With DFT-r2SCAN, we obtain for calcium titanium oxide (CaTiO$_{3}$) [#148] a lowest optical phonon at the zone centre (negative if imaginary) of 190.0 cm⁻¹, a mean electronic relative permittivity of 4.357, a long-wavelength refractive index (mean over directions) of 2.087 and a birefringence (extraordinary less ordinary index) of -0.225. When CaTiO3 (Pnma) is measured, the electronic permittivity is 5.7 (single crystal, infrared reflectivity fit). When CaTiO3 (perovskite, Pnma) is measured, the size of the birefringence is 0.017 (at 589 nm). When CaTiO3 (perovskite, orthorhombic, Pnma) is measured, the refractive index is 2.38 (at 589 nm).
With rVV10, we obtain for Zr2SSe2Te [P3m1] a lowest optical phonon at the zone centre (negative if imaginary) of 25.08 cm⁻¹.
With optB86b-vdW, we obtain for titanium rhodium bismuth arsenide (Ti$_{2}$Rh$_{2}$BiAs) [#115] a lowest optical phonon at the zone centre (negative if imaginary) of 90.54 cm⁻¹.
With DFT-r2SCAN, we obtain for K$_{2}$Na$_{2}$OSe [#99] a lowest optical phonon at the zone centre (negative if imaginary) of -33.34 cm⁻¹, a mean electronic relative permittivity of 3.372, a long-wavelength refractive index (mean over directions) of 1.836 and a birefringence (extraordinary less ordinary index) of 0.005.
Calculations on LiSb$_{3}$O$_{4}$Cl$_{2}$ [#38] (+3% biaxial strain in the (100) plane) with DFT-PBEsol yield a lowest optical phonon at the zone centre (negative if imaginary) of 66.16 cm⁻¹.
With HSE06+D3, we obtain for AgNCO [#11] (-1% biaxial strain in the (001) plane) a lowest optical phonon at the zone centre (negative if imaginary) of 38.72 cm⁻¹.
Calculations on ordered CsCl$_{0.25}$Br$_{0.75}$ [#221] (on the lattice of Fr4ClBr3) with DFT-r2SCAN yield a lowest optical phonon at the zone centre (negative if imaginary) of 26.69 cm⁻¹, a mean electronic relative permittivity of 2.328, a long-wavelength refractive index (mean over directions) of 1.526 and a birefringence (extraordinary less ordinary index) of 0.000.
Calculations on ordered FeAl$_{1.5}$Ga$_{0.5}$ [#5] (+1% biaxial strain in the (001) plane, other dimensions held) with CHGNet 0.3.0 (machine-learned potential) yield a lowest optical phonon at the zone centre (negative if imaginary) of 46.12 cm⁻¹.
Calculations on magnesium cobalt boride (MgCo$_{2}$B$_{2}$) [#139] with DFT-PBEsol yield a lowest optical phonon at the zone centre (negative if imaginary) of 246.8 cm⁻¹, a resistivity from phonons at 300 K (in the basal plane) of 9.718 μΩ cm, a resistivity from phonons at 300 K (along c) of 20.39 μΩ cm, an electron-phonon coupling constant λ of 0.140 and an electrons' mean free path at 300 K of 21.00 nm.
Calculations on ordered Ba$_{0.8}$Sr$_{0.2}$Te [#166] (+3.6% uniaxial strain along [0001], other dimensions held) with DFT-r2SCAN yield a lowest optical phonon at the zone centre (negative if imaginary) of 32.23 cm⁻¹.
Calculations on AgAlGeS$_{4}$ [#82] with DFT-HSE06 yield a lowest optical phonon at the zone centre (negative if imaginary) of 61.20 cm⁻¹.
Calculations on Ge$_{2}$BiSbTe$_{5}$ [#160] with rVV10 yield a lowest optical phonon at the zone centre (negative if imaginary) of 23.11 cm⁻¹.
With DFT-HSE06, we obtain for CsPbBr3 [R-3c] (+3% biaxial strain in the (0001) plane, other dimensions held) a lowest optical phonon at the zone centre (negative if imaginary) of -26.30 cm⁻¹.
With DFT-PBEsol, we obtain for Ta$_{3}$W$_{2}$Cu intermetallic [#123] a lowest optical phonon at the zone centre (negative if imaginary) of 76.18 cm⁻¹.
Calculations on Al$_{2}$NP [#160] (at 10 GPa) with DFT-PBEsol yield a lowest optical phonon at the zone centre (negative if imaginary) of 139.8 cm⁻¹.
Calculations on titanium telluride (TiTe$_{3}$) [#11] (at 8 GPa) with r2SCAN+D3(BJ) yield a lowest optical phonon at the zone centre (negative if imaginary) of 47.53 cm⁻¹.
Calculations on BeZn4SeTe4 [Imm2] (+1.5% biaxial strain in the (100) plane, other dimensions held) with DFT-r2SCAN yield a lowest optical phonon at the zone centre (negative if imaginary) of 46.22 cm⁻¹, a mean electronic relative permittivity of 7.419 and a long-wavelength refractive index (mean over directions) of 2.724.
Calculations on monoclinic Ga$_{2}$S$_{3}$ [#9] (+1.2% biaxial strain in the (001) plane) with DFT-PBEsol yield a lowest optical phonon at the zone centre (negative if imaginary) of 68.25 cm⁻¹, a mean electronic relative permittivity of 6.176 and a long-wavelength refractive index (mean over directions) of 2.485. In experiments on unstrained Ga2S3 (γ, F-43m), the electronic permittivity is 5.8 (298 K, infrared reflectivity).
Calculations on strontium oxide (SrO$_{2}$) [#71] (-2% uniaxial strain along [100]) with DFT-PBEsol yield a lowest optical phonon at the zone centre (negative if imaginary) of 194.7 cm⁻¹.
Calculations on Heusler VFe$_{2}$Si (at 7.5 GPa) with PET-OMat-S (machine-learned potential) yield a lowest optical phonon at the zone centre (negative if imaginary) of 248.4 cm⁻¹.
With DFT-r2SCAN, we obtain for beta-Sn [I41/amd] a lowest optical phonon at the zone centre (negative if imaginary) of 48.67 cm⁻¹, a resistivity from phonons at 300 K (in the basal plane) of 9.537 μΩ cm, a resistivity from phonons at 300 K (along c) of 16.88 μΩ cm, an electron-phonon coupling constant λ of 0.809 and an electrons' mean free path at 300 K of 8.495 nm. Measurements on it find a resistivity of 9.9 μΩ cm (β, single crystal, in the basal plane, 298 K), a resistivity of 13.3 μΩ cm (tetragonal, along c, 298 K) and an electron–phonon coupling constant of 0.6 (by McMillan's formula, inverted McMillan formula from Tc and the Debye temperature).
Calculations on Cd3SnSe4 [I-42m] with optPBE-vdW yield a lowest optical phonon at the zone centre (negative if imaginary) of 32.99 cm⁻¹.
With PET-OMAD-S (machine-learned potential), we obtain for stannite Cu$_{2}$CdSiTe$_{4}$ a lowest optical phonon at the zone centre (negative if imaginary) of 40.25 cm⁻¹.
With DFT-r2SCAN, we obtain for Mo$_{4}$Pt intermetallic [#166] a lowest optical phonon at the zone centre (negative if imaginary) of 105.4 cm⁻¹.
Calculations on chalcopyrite ZnGeAs$_{2}$ [#122] with DFT-r2SCAN yield a lowest optical phonon at the zone centre (negative if imaginary) of 74.74 cm⁻¹, a mean lattice thermal conductivity at 300 K of 19.72 W/(m K), a lattice thermal conductivity across the c axis at 300 K of 19.21 W/(m K), a lattice thermal conductivity along the c axis at 300 K of 20.73 W/(m K) and a mean lattice thermal conductivity at 300 K with a single isotope of each element of 20.36 W/(m K). Experimentally, it has a thermal conductivity of 0.114 W/(cm K) (chalcopyrite), a thermal conductivity of 10.5 W/(m K) (298 K) and a thermal conductivity of 11 W/(m K) (300 K).
Calculations on ClF [#14] (at 6 GPa) with PET-OMat-S+D3(BJ) (machine-learned potential) yield a lowest optical phonon at the zone centre (negative if imaginary) of 90.33 cm⁻¹.
With CHGNet 0.3.0+D3(BJ) (machine-learned potential), we obtain for Nb$_{2}$O$_{2}$IBr$_{3}$ [#1] (+2% uniaxial strain along [010]) a lowest optical phonon at the zone centre (negative if imaginary) of -26.56 cm⁻¹.
With DFT-PBEsol, we obtain for CaHfF6 [Fm-3m] a lowest optical phonon at the zone centre (negative if imaginary) of 23.11 cm⁻¹, a mean electronic relative permittivity of 1.949, a long-wavelength refractive index (mean over directions) of 1.396 and a birefringence (extraordinary less ordinary index) of 0.000.
With DFT-HSE06, we obtain for calcium zirconium hafnium oxide (CaZrHf$_{2}$O$_{7}$) [#5] (+2% biaxial strain in the (001) plane, other dimensions held) a lowest optical phonon at the zone centre (negative if imaginary) of 74.27 cm⁻¹.
Calculations on TaOCl$_{2}$Br [#12] with PET-OMAD-S+D3(BJ) (machine-learned potential) yield a lowest optical phonon at the zone centre (negative if imaginary) of 36.28 cm⁻¹.
Calculations on In$_{2}$Al$_{4}$P$_{5}$As [#156] with DFT-PBEsol yield a lowest optical phonon at the zone centre (negative if imaginary) of 41.01 cm⁻¹, a mean lattice thermal conductivity at 300 K of 22.29 W/(m K), a lattice thermal conductivity across the c axis at 300 K of 28.11 W/(m K) and a mean lattice thermal conductivity at 300 K with a single isotope of each element of 22.32 W/(m K).
With PET-MAD-S 1.6 (machine-learned potential), we obtain for BaAuSn [P63/mmc] (+1.5% biaxial strain in the (11-20) plane) a lowest optical phonon at the zone centre (negative if imaginary) of 41.65 cm⁻¹.